Calculated properties

alpha-SnO (P4/nmm), sheet, 2 layers | rev-vdW-DF2 | calculated band gap Eg 1.22 eV; vs lab value: SnO (P4/nmm): optical gap = 4.2 eV (nanostructure, 1 layer, electron energy-loss onset)
AtCl3 (No. 36) | RS-DDH | calculated band gap Eg 2.59 eV
(101) Rh3Si surface (No. 140), 10.8 Å thick film | HSEsol | calculated band gap Eg 0.00 eV
(010) Sc5SeS5 surface (No. 2), 10.9 Å thick film | r2SCAN+SOC | calculated band gap Eg 0.00 eV
WCo3Al2 (No. 123) | PBEsol | calculated band gap Eg 0.00 eV
titanium monofluoride (TiF) (No. 166), nanosheet, 2-layer | r2SCAN+D3(BJ) | calculated band gap Eg 0.00 eV
La3Pt2CuIn3 (No. 189) | PBEsol | calculated band gap Eg 0.00 eV
ZrTiSn, (001) film, about 8 Å thick (on the ordered crystal's own axes), with Ga for the outermost Sn | HSE12 | calculated band gap Eg 0.00 eV